DFT results

HISS run on FeC2N2S2 in C2/m, +0.75% uniaxial strain along [100] (remark: not the ground state) finished: net magnetic moment μ = 0.6 Bohr magnetons per atom
SCAN+rVV10 run on WVSe2Te2 in P3m1 finished: net magnetic moment μ = 0.2 Bohr magnetons per atom
DFT (r2SCAN) run on Mn₅Al₃ in No. 229 finished: net magnetic moment μ = 2.1 Bohr magnetons per atom
DFT (r2SCAN) run on Na2MnSnCl6 in R3 finished: net magnetic moment μ = 0.5 Bohr magnetons per atom
hybrid DFT (HSE06) run on FeIr5 in Cmmm, -1.2% uniaxial strain along [100] finished: net magnetic moment μ = 0.0 Bohr magnetons per atom
DFT (r2SCAN) run on Co₃Al₂ in No. 166 finished: net magnetic moment μ = 0.7 Bohr magnetons per atom
hybrid DFT (HSE06) run on copper niobate (CuNb₂O₆) in No. 2 (remark: not the ground state) finished: net magnetic moment μ = 0.1 Bohr magnetons per atom
PBEsol+SOC run on DyIrSi3 in I4mm, -1% uniaxial strain along [100] finished: net magnetic moment μ = 0.9 Bohr magnetons per atom
DFT (LDA) run on fct iron platinum finished: net magnetic moment μ = 1.6 Bohr magnetons per atom; vs measured: net moment = 1.7 μB/atom
DFT (r2SCAN) run on TiNi₃ in No. 221, in the unit cell of TiIr₃ finished: net magnetic moment μ = 0.0 Bohr magnetons per atom
optB88-vdW run on MoAg8 in I4/mmm finished: net magnetic moment μ = 0.4 Bohr magnetons per atom
PBEsol+U run on LaEuPo₂ in No. 123, sheared by +2.25% between the [001] and [100] axes finished: net magnetic moment μ = 1.8 Bohr magnetons per atom
DFT (LDA) run on CsNaMoCl₆ in No. 149, -2.4% equibiaxial strain in (0001) finished: net magnetic moment μ = 0.2 Bohr magnetons per atom
DFT-PBEsol run on NiCu in No. 38, in the unit cell of RhCu finished: net magnetic moment μ = 0.2 Bohr magnetons per atom
MS-PBEl run on FeMn₂CoAl₂ in No. 139 finished: net magnetic moment μ = 1.5 Bohr magnetons per atom
DFT-PBEsol run on CaFe₂Si₂ in No. 139, +2% strain along the [100] axis, no transverse cell relaxation finished: net magnetic moment μ = 0.3 Bohr magnetons per atom
BEEF-vdW run on Zr₃Ir₆Fe₂Co in No. 12 finished: net magnetic moment μ = 0.4 Bohr magnetons per atom
optPBE-vdW run on NiCN2 in P-6m2 finished: net magnetic moment μ = 0.0 Bohr magnetons per atom
LDA (VWN) run on TiCo2Pt in P4/mmm, -2.25% biaxial strain in the (001) plane finished: net magnetic moment μ = 0.4 Bohr magnetons per atom
GAM run on HfCoNiSi₂ in No. 119 finished: net magnetic moment μ = 0.1 Bohr magnetons per atom
OFR2 run on ReRhCoSi in No. 216, in the unit cell of MnRhCoSi finished: net magnetic moment μ = 0.4 Bohr magnetons per atom
WC run on Co6SiGe in Fm-3m finished: net magnetic moment μ = 0.7 Bohr magnetons per atom
HISS run on manganese diboride (MnB₂) in No. 65 (remark: not the ground state; doubtful: it relaxed to a cell whose proportions differ from the given one's by over 8%) finished: net magnetic moment μ = 1.4 Bohr magnetons per atom; vs measured: MnB2 (P6/mmm): saturation moment per atom = 0.19 μB (per Mn atom, corrected for Mn3B4 impurity)
hybrid DFT (HSE06) run on CaFeBiHfO₆ in No. 146 (remark: not the ground state) finished: net magnetic moment μ = 0.5 Bohr magnetons per atom